DFT results

r²SCAN predicts that rhombohedral LiMn₂O₆Sb [R3] has a maximum on-site magnetic moment of 4.01 μ_B, a μ_0M_s of 0.00 T and an energy gain of the FM state over the most stable alternative spin configuration of -10 meV per magnetic atom.
r²SCAN gives monoclinic CuNiO₈Te₂ [P2₁/c] a ΔHf of -1.0 eV/atom.
optB86b-vdW gives Ca2PdBr2 [P-3m1] a ΔHf of -1.4 eV/atom.
r2SCAN+U gives rhombohedral Li₂CoCrO₄ (lithium cobalt chromium oxide) [R3̄m] an atomic volume of 8 Å^3/atom.
r²SCAN predicts that rhombohedral GdZrN₂ (gadolinium zirconium nitride) [R3̄m] has a maximum on-site magnetic moment of 6.90 μ_B, a μ_0M_s of 1.51 T, a magnitude of the spin polarisation of the Fermi-level density of states of 9 % and an energy gain of the FM state over the most stable alternative spin configuration of 1.1 meV per magnetic atom.
r2SCAN+rVV10 gives orthorhombic Rb-Mg-Hg-Bi compound Rb₃Mg₂HgBi₃ [Cmme] a modulus of elasticity in shear of 11 GPa and a Young modulus of 29 GPa.
r2SCAN+rVV10 predicts that rhombohedral Lu₃P₃S₂Zn₂ [R3̄m] has a compression modulus of 88 GPa.
HSE predicts that orthorhombic CsCu₂Cl₃ (cesium copper chloride) [Cmcm] has a computed lowest direct bandgap of 3.43 eV. Experimentally, CsCu2Cl3 (Cmcm) has an optical gap of 4.33 eV (film, 90 K, optical absorption).